DFT results

MACE-MPA-0+D3(BJ) (machine-learned potential) gives LuScSi2O7 (C2) a mean atomic volume of 12 Å³/atom. HSE06@PBE predicts that a 2D form of Sn2PtS2Se4 (isotropic in-plane strain of +1.6%) has an EA of 4.5 eV. r2SCAN gives CrMoO6 (Imma) (at 4.5 GPa) a mean atomic volume of 13 Å³/atom. PET-OMat-S (machine-learned potential) predicts that Sn2Si3Ge5 (I-4m2) has a mean atomic volume of 25 Å³/atom. GLLB-SC predicts that AsB3O6 (C2) (+2% uniaxial strain parallel to [001]) has a CBM effective mass of 1.43 mₑ. PBEsol predicts that InFeO3 (R-3c) (at the lattice parameters of InAlO3) has a nearest-neighbor distance averaged over all atoms of 1.944 angstrom and an avg. NN distance at the Fe site (6 neighbors) of 1.913 angstrom. Experimentally, GaAs (F-43m) has a volume of 22.59 Å³/atom (diffraction). bond-order (force field) gives GaAs a mean atomic volume of 23 Å³/atom. rVV10 predicts that LiPO3 (R3m) has a CBM effective mass of 0.65 mₑ. WC gives ZrZn3 (Pm-3m) a mean density of states in a window of roughly ±0.2 eV centred on EF of 0.648 states/eV per atom, an avg. Fermi velocity vF of 4.332 10⁵ m/s, a VRH shear modulus G of 51.91 GPa, a modulus of elasticity (Hill average) of 134.8 GPa, a C11 of 148.5 GPa and a C12 of 92.91 GPa. PBE gives V2HfCN2 (P3m1) (remark: doubtful: it includes the strain energy of another functional's geometry) a heat of formation of -0.9 eV atom⁻¹. PBE+D3(BJ) gives WMoTe4 (P21/m) a mean atomic volume of 24 Å³/atom. PBE predicts that GaAl5PAs5 (P3m1) ((0001) biaxial strain, ε∥ = -2.25%, ε⊥ = 0) has a mean density of states in a window of roughly ±0.4 eV centred on EF of 0.269 states/eV per atom, a ΔE vs. the undeformed cell of 11.93 meV atom⁻¹ and a mean in-plane stress σ∥ (positive = tensile) of -4.736 GPa.